Calculated properties

vdW-DF2 predicts that cubic Pb2CoPO6 (Fm-3m) has a magnetization M of 0.40 μ_B/atom.
As measured, unstrained In (I4/mmm) has a volume of 26.02 Å³/atom (diffraction). TM gives body-centered tetragonal In (+3% uniaxial deformation along [001]) an average volume per atom of 25.2 A^3/atom.
In the lab, SnS0.75Se0.25 (alloy, orthorhombic, Pnma) shows a smallest direct gap of 1.2 eV (film, UV-Vis transmission). HSE06 gives Sn4S3Se (Pmm2) (on the lattice of Pb4S3Se) a calculated lowest direct band-gap energy E_dir of 1.241 eV.
r²SCAN predicts that Ni2TaAl (P4/mmm) has a bulk modulus B of 200 GPa.
SCAN predicts that tetragonal BeO (P42/mnm) (+2% equibiaxial strain in (100)) has a m_e* of 0.57 m_0.
LDA predicts that orthorhombic Fe2CoB2 (Immm) (under 10 GPa) has an electronic density of states near the Fermi level (within about 0.2 eV) of 0.832 states/eV per atom, a spin polarization near the Fermi level of -27.89 % and a maximum site-projected spin moment of 1.401 μ_B.
HSE06 gives monoclinic K2Zr2O5 (C2/m) (at the lattice parameters of K2Ti2O5) a calculated lowest direct band-gap energy E_dir of 5.524 eV and a median of the energy distribution of optical transitions of 10.62 eV.
PET-MAD-S 1.6 (machine-learned potential) gives Y3PbC (Pm-3m) (-0.8% biaxial strain in the (110) plane) a strain energy per atom of 1.713 meV atom⁻¹ and an average in-plane normal stress (+ tensile, − compressive) of -1.449 GPa.
PBEsol gives trigonal CsGeSbI6 (P-31c) a formation energy of -0.80 eV/atom.
r²SCAN gives monoclinic TaCo5 (C2/m) a calculated density of 11.20 g cm⁻³, an average nearest-neighbor distance of 2.448 Å, a lattice parameter a of 8.039 Å, a b lattice parameter of 3.617 Å, a c lattice constant of 5.103 Å and a lattice parameter β (conventional cell) of 108.1 degrees.
EV93 predicts that C14H20CuF12N2O2 (P2/c) (at 1.5 GPa) has a magnetization M of 0.02 μ_B/atom.
HSE06 gives tetragonal Ba2Fe2OSe2F2 (I4/mmm) a formation energy of -2.38 eV/atom.